DFT results

crystal, symmetry, functional, cell volume per atom [Å³ per atom], experiment
TlCu16Al15Te16S16, P1, B3LYP, 24, -
TiPt6Sn, "R-3m, rhombohedral", r2SCAN, 16, -
BaPdTe2, Cmcm, r2SCAN, 34, -
InHf3N2, "P6_3/mmc, hexagonal", r2SCAN, 15, -
Hf18C14Bi6NI, "P31m, trigonal", r2SCAN, 18, -
NaNiPtSi3, "P-3m1, trigonal", r2SCAN+rVV10, 17, -
Ba3Al2As4, "C2/c, monoclinic", r2SCAN+rVV10, 30, -
Rb2Na4Ba6Sr3Te12, "R3, rhombohedral", vdW-DF-cx, 38, -
actinium sulfide, "Pnma, orthorhombic", r2SCAN, 28, -
Li4NBr, P4/mmm, r2SCAN, 13, -
Ti2ZnSb3, Fmm2, r2SCAN, 21, -
calcium silicon nitride, "P2_12_12_1, orthorhombic", r2SCAN, 12, "CaSiN2 (Pbca): volume 12.11 Å³/atom (150 K, diffraction)"